Simulation summary

FePt (Pm-3m) by PET-OMat-S (machine-learned potential) (remark: not the ground state) -> volume 14.2 Å³ per atom [experimental value: FePt (P4/mmm): volume 13.80 Å³/atom (diffraction)]